First-principles data

Ir1 O4 Ta1 in P2_1/c, #14 by r²SCAN -> computed energy gap 0.59 eV
Bi1 In1 O2 Se1 in I4mm, #107 by vdW-DF-cx -> cell volume per atom 17.8 Å³/atom
zinc blende indium(III) phosphide, -0.5% (001) biaxial strain by GFN1-xTB (tight binding) -> cell volume per atom 26.6 Å³/atom; vs observed: unstrained InP (F-43m): volume 25.41 Å³/atom (diffraction)
ordered BaSi1.5Ge0.5 in Imm2, #44, +1.5% [010] uniaxial strain by GGA-PBEsol -> a 4.529 Å, lattice parameter b 4.786 Å, unit-cell parameter c 14.18 Å, volumetric mass density 4.664 g/cm^3, average nearest-neighbour interatomic distance 2.677 Å, shortest Si–X distance (X in the first shell) 2.334 Å
Bi1 Sb1 Te3 in R3m, #160 by rev-vdW-DF2 -> second-order elastic constant C44 29.57 GPa, Poisson's ratio (Hill) 0.242
Al2 In1 O6 Sc1 in R3, #146 by SevenNet-0 (machine-learned potential) (remark: without LO-TO splitting) -> maximum zone-center phonon frequency (no LO-TO splitting) 666 cm⁻¹
B2 MnHg by MS2 (remark: not the ground state) -> cell volume per atom 17.7 Å³/atom; vs observed: volume 18.38 Å³/atom (diffraction)
rock-salt AlSb in Fm-3m by r²SCAN -> near-Fermi-level density of states (DOS, window half-width ≈ 0.4 eV) 0.492 states/eV per atom
CdIn2Se2Te2 in C2, +1.5% uniaxial strain along [100] by PBEsol+D3(BJ) -> hole effective mass (harmonic mean over directions) 0.139 mₑ, E(ε) − E(0) 1.682 meV/atom, uniaxial stress σ (positive in tension) 0.815 GPa
lanthanum tantalate (LaTaO4) in P2/c, #13, -1% [001] uniaxial strain by GGA-PBEsol -> cell volume per atom 13.5 Å³/atom; vs observed: unstrained LaTaO4 (Cmc21): volume 13.61 Å³/atom (diffraction)
Cr2 Ge1 Si1 Te6 in R3, #146 by DFT-LDA -> maximum site-projected spin moment 3.163 Bohr magnetons
Fe1 Ge2 La1 Mn1 in I-4m2, #119, +4.5% [110] uniaxial strain by GGA-PBE (remark: doubtful) -> cell volume per atom 18.6 Å³/atom
Co6 Fe1 Mn1 in Fm-3m, #225 by GGA-PBE -> Poisson's ratio (Hill) 0.265, longitudinal sound speed in the polycrystalline material 5.343 km/s, transverse sound velocity vt of the polycrystalline aggregate 3.023 km/s, θD from the mean sound velocity 448.9 K
O8 Si3 W1 in C2, #5 by MACE-MPA-0 (machine-learned potential) -> compression modulus 14 GPa
O5 Ti1 W1 in Pm, #6, -3.6% uniaxial deformation along [001], cell otherwise fixed by GGA-PBEsol -> average nearest-neighbour interatomic distance 1.860 Å, shortest W–X distance (X in the first shell) 1.779 Å, largest W–ligand distance in the first coordination shell 2.076 Å
MgHfO3 in Pm-3m by AM05 -> lowest optical-branch frequency at the BZ center (negative for an imaginary mode) -241.9 cm⁻¹
ordered PbSe0.5Te0.5 in R-3m, #166 by DFT-LDA -> computed lowest direct bandgap 0.375 eV; vs observed: PbSe0.5Te0.5 (alloy, Fm-3m): band gap 0.3 eV (300 K, optical gap)
RuBi2 in Pnnm by r²SCAN -> near-Fermi-level density of states (DOS, window half-width ≈ 0.2 eV) 0.144 states/eV per atom, isotropic shear modulus μ (Hill approximation) 63.77 GPa, Young's modulus (Voigt–Reuss–Hill average) 158.6 GPa, Poisson's ratio (Hill) 0.243, longitudinal sound speed in the polycrystalline material 3.972 km/s, transverse sound velocity vt of the polycrystalline aggregate 2.314 km/s
Ge2 Hf1 O8 Si1 in Pmmm, #47 by r²SCAN -> lowest optical-branch frequency at the BZ center (negative for an imaginary mode) 85.66 cm⁻¹
ordered Sn0.375Ge0.375Si0.25 in Pmm2, #25 by PET-OMat-S (machine-learned potential) -> E_f 0.11 eV atom⁻¹
HfHg2 in Fd-3m by GGA-PBEsol -> near-Fermi-level density of states (DOS, window half-width ≈ 0.2 eV) 1.098 states/eV per atom
Pb2SnTiO6 in P4/mmm by HSE -> computed lowest direct bandgap 3.045 eV
tantalum dioxide (TaO2) in R-3m, #166 by PBE+D3(BJ) -> near-Fermi-level density of states (DOS, window half-width ≈ 0.2 eV) 0.711 states/eV per atom, average Fermi velocity 3.116 10⁵ m/s, Drude ħω_p (rms average over x, y and z) 4.527 eV, Drude ħω_p (ab-plane component) 5.380 eV, ħω_p,c 1.897 eV, directionally averaged resistivity–mean free path product 9.594 10⁻¹⁶ Ω m²
N2 Na1 Ta1 in R-3m, #166 by LDA+U (remark: doubtful) -> hole effective mass (harmonic mean over directions) 0.309 mₑ